Simulation summary

Task: estimate the GFN1-xTB (tight binding) result for WS2 (P63/mmc) (+2% biaxial strain in the (0001) plane).
Answer: computed smallest direct gap 1.833 eV
Measurements on unstrained WS2 (P63/mmc) find a smallest direct gap of 1.97 eV (spectroscopic ellipsometry).

Task: estimate the PBE0 result for tausonite (SrTiO3) (+1.6% biaxial strain in the (001) plane).
Answer: computed smallest direct gap 4.339 eV
As measured, unstrained SrTiO3 (Pm-3m) has a smallest direct gap of 3.74 eV (photoelectrolysis quantum efficiency).

Q: What does PBEsol give for GeBi4Te7 (P-3m1)?
A: The computed smallest direct gap is 0.419 eV.
When GeBi4Te7 (P-3m1) is measured, the band gap is 0.21 eV (electrical resistivity).

Task: estimate the PBE0@PBE result for HgZnS2 (P63mc) (+2.25% uniaxial strain along [1-100]).
Answer: computed smallest direct gap 2.012 eV

Q: What does PBE0@PBE give for SnGe2N4 (P21/m, monoclinic) (-0.5% biaxial strain in the (100) plane)?
A: The computed smallest direct gap is 3.281 eV.

Q: What does HSE06 give for Cu2InAlO4 (P-3m1, trigonal)?
A: The computed smallest direct gap is 3.167 eV.

Q: What does GW (G0W0 from PBE) give for InAlO3 (R3c, rhombohedral) (+4.5% biaxial strain in the (11-20) plane)?
A: The computed smallest direct gap is 3.724 eV.

Task: estimate the PBE+D3(BJ) result for ordered AlAs0.5P0.5 (R3m, rhombohedral).
Answer: computed smallest direct gap 2.100 eV

Task: estimate the r2SCAN result for MgCdAl4O8 (F-43m, cubic).
Answer: computed smallest direct gap 4.280 eV

Q: What does PBE+U give for cubic perovskite YAlO3?
A: The computed smallest direct gap is 3.454 eV.

Q: What does HSE06@PBE give for InAlSb2 (Cm) (-1.5% biaxial strain in the (010) plane)?
A: The computed smallest direct gap is 0.999 eV.

Q: What does HSE06@PBE give for ZnGaPS (R3m, rhombohedral) (-1.5% biaxial strain in the (0001) plane, other dimensions held)?
A: The computed smallest direct gap is 2.864 eV.

Q: What does GW (G0W0 from LDA) give for BN (F-43m) (+2% biaxial strain in the (001) plane, other dimensions held)?
A: The computed smallest direct gap is 10.53 eV.
When BN (hexagonal (layered), P63/mmc) is measured, the smallest direct gap is 6.42 eV (film, 300 K, photocurrent excitation spectroscopy).

Q: What does PBE0@PBE give for Sn3Ge2SiN8 (Pm, monoclinic) (+2% biaxial strain in the (001) plane)?
A: The computed smallest direct gap is 2.930 eV.

Task: estimate the WC result for PbTiO3 (Amm2, orthorhombic).
Answer: computed smallest direct gap 2.271 eV

Q: What does PW91 give for GaAl2N3 (P3m1, trigonal) (P3m1 order with 17% unlike pairs)?
A: The computed smallest direct gap is 2.825 eV.
Measurements on GaAl2N3 (alloy, P63mc) find a band gap of 4.87 eV (film, optical transmittance and reflectance).

Q: What does HSE06@PBE give for In3AlN4 (Pm) (-1.5% biaxial strain in the (001) plane)?
A: The computed smallest direct gap is 1.386 eV.

Task: estimate the PBEsol result for Rb2PbCdCl6 (P4/mmm, tetragonal) (at 1.5 GPa).
Answer: computed smallest direct gap 2.120 eV

Q: What does LDA give for Sn2PtS5Se (P3m1) (+0.5% uniaxial strain along [0001])?
A: The computed smallest direct gap is 1.179 eV.

Q: What does GW (G0W0 from PBE) give for NbCoPb (F-43m, cubic) (+4.5% biaxial strain in the (110) plane)?
A: The computed smallest direct gap is 1.272 eV.

Task: estimate the PBE0@PBE result for PbGa2O4 (Cc, monoclinic).
Answer: computed smallest direct gap 5.527 eV

Q: What does HSE06@PBE give for LiInO2 (P4/nmm, tetragonal) (+1.5% biaxial strain in the (001) plane, other dimensions held)?
A: The computed smallest direct gap is 2.649 eV.

Q: What does r²SCAN+D3(BJ) give for InGaAl2O6 (R3, rhombohedral) (+1% uniaxial strain along [0001])?
A: The computed smallest direct gap is 4.223 eV.

Q: What does GW (G0W0 from LDA) give for tetragonal HfO2 (-3.6% biaxial strain in the (001) plane, other dimensions held)?
A: The computed smallest direct gap is 6.561 eV.
When unstrained HfO2 (phase not stated) is measured, the smallest direct gap is 5.9 eV.